Crystal & Symmetry & System & Functional & Theoretical electronic band gap [eV] & experiment \\
\hline
fcc Ar & Fm-3m, cubic & - & N12-SX & 10.14 & band gap = 13.85 eV (solid, exciton series limit, solidified gas, electron energy loss) \\
Ag5SbO4S & P4/nmm, tetragonal & - & HSE06 & 0.95 & - \\
reidite (ZrSiO4) & - & under an applied pressure of 16 GPa & DD-r2SCANH & 7.18 & ZrSiO4 (phase not stated) at ambient pressure: band gap = 6.5 eV (approximate) \\
Sc4Rh8Zn2CdGa & I4/mmm, tetragonal & - & LDA & 0.00 & - \\
Pd2Ni3In2 & C2/m, monoclinic & - & HSEsol & 0.00 & - \\
SnGePb10 & P3m1 & - & sX-LDA & 0.00 & - \\
C32H16O6 & P21/c, monoclinic & - & LDA & 0.74 & - \\
In3Na2TiO6 & C2/m, monoclinic & - & HSE06 & 0.33 & - \\
Fe3SnCd2 & P4/mmm, tetragonal & at the lattice parameters of Fe3GaCd2 & HSE06 & 0.00 & - \\
Ga4BPAs4 & Imm2, orthorhombic & - & evGW0@r2SCAN & 0.96 & - \\
SrTi2HfO6 & P-6m2, hexagonal & - & PBEsol+DMFT & 0.00 & - \\
Sn2Pb3Si3 & Amm2, orthorhombic & ε_biax = -1.5% in the (001) plane & HSE06 & 0.00 & - \\
TiTaMoCo & F-43m, cubic & - & HSE06 & 0.00 & - \\
PbSi5 & Fmm2, orthorhombic & uniaxially strained by -3% along [100] & HSE06 & 0.00 & - \\
In3AlSb4 & Amm2 & - & PBEsol & 0.00 & - \\
VHg & P21/m, monoclinic & - & HSE06 & 0.00 & - \\
W6CoMn2Ni3 & P4mm & on the lattice of Fe6CoMn2Ni3 & PBEsol & 0.00 & - \\
ZnAl2Se4 & R-3m, rhombohedral & ε_biax = +2% in the (0001) plane & DD-r2SCANH & 2.26 & unstrained ZnAl2Se4 (I-4): band gap = 3.52 eV (13 K, optical energy gap) \\
SrCaTeO5 & Cm, monoclinic & - & WC & 1.93 & - \\
CsCoC4O4 & I-4, tetragonal & - & HSE06 & 5.15 & - \\
AuI & Cmcm & - & HSE06+D3(BJ) & 2.37 & - \\
CsKCa2As2 & P4mm & - & TPSS & 1.39 & - \\
SnPdTe3Se & P3m1, trigonal & - & r2SCAN+rVV10 & 0.00 & - \\
La3RuSn & Pm-3m, cubic & - & HSE06 & 0.00 & - \\
Cd2ZnS2Te & P3m1 & -0.75% uniaxial strain along [1-100] & LDA & 0.00 & - \\
Co2Pt2Ni3Al7 & P4/mmm, tetragonal & at the lattice parameters of Ir2Pt2Ni3Al7 & HISS & 0.00 & - \\
ordered CoNiGe0.5Si0.5 & P4mm, tetragonal & at the lattice parameters of Pt2Ni2GeSi & HSE06 & 0.00 & - \\
Sc4Si3GeO14 & R-3m & - & GW (G0W0 from PBE) & 6.01 & - \\
BeHgZn2Te4 & R3m & - & HSE06 & 1.49 & - \\
Pt2Cu3Au3 & P2/m, monoclinic & P2/m ordering, 67% unlike pairs & r²SCAN & 0.00 & - \\
CsPdO6I & P312, trigonal & - & DD-r2SCANH & 4.01 & - \\
chalcopyrite ZnGeAs2 & - & uniaxially strained by +0.8% along [100] & HSE06 & 0.99 & unstrained ZnGeAs2 (I-42d): band gap = 1.15 eV \\